Computed values

With hybrid DFT (HSE06), we obtain for the neutral Mn_{i} defect in MnAu5Cu [P4/mmm, tetragonal] (28-atom cell) a near-Fermi-level density of states (DOS, window half-width ≈ 0.4 eV) of 0.243 states/eV per atom, a degree of spin polarisation around E_F of -14.19 %, a cell spin magnetic moment of 23.29 μB and a largest local spin magnetic moment μ_spin of 4.607 μB.
Calculations on Pd8In [I4/mmm, tetragonal] with vdW-DF-C09 yield a near-Fermi-level density of states (DOS, window half-width ≈ 0.4 eV) of 1.143 states/eV per atom.
Calculations on the neutral Vac_{Mo} defect in Ti3Mo2Ni [P4/mmm, tetragonal] (24-atom cell) with DFT (r2SCAN) yield a near-Fermi-level density of states (DOS, window half-width ≈ 0.4 eV) of 1.035 states/eV per atom.
Calculations on AgAl5 [P-3m1, trigonal] with DFT (r2SCAN) yield a near-Fermi-level density of states (DOS, window half-width ≈ 0.4 eV) of 0.361 states/eV per atom.
With r²SCAN+rVV10, we obtain for L12 VIr3 a near-Fermi-level density of states (DOS, window half-width ≈ 0.4 eV) of 0.578 states/eV per atom.
Calculations on the neutral Vac_{Mg} defect in MgHfAl2 [P4/mmm, tetragonal] (32-atom cell) with mBEEF yield a near-Fermi-level density of states (DOS, window half-width ≈ 0.4 eV) of 0.316 states/eV per atom.
With DFT (r2SCAN), we obtain for YRuO3 [Pnma] a near-Fermi-level density of states (DOS, window half-width ≈ 0.4 eV) of 0.361 states/eV per atom, a degree of spin polarisation around E_F of -73.25 % and a largest local spin magnetic moment μ_spin of 0.671 μB. Measurements on it find an ordered moment of 0.33 μB (for Ru, 1.7 K, neutron powder diffraction).
Calculations on the neutral Vac_{Sc} defect (next to 1 Ga and 5 Te) in Sc5GaTe4 [I4/m, tetragonal] (30-atom cell) with DFT (PBEsol) yield a near-Fermi-level density of states (DOS, window half-width ≈ 0.4 eV) of 0.435 states/eV per atom.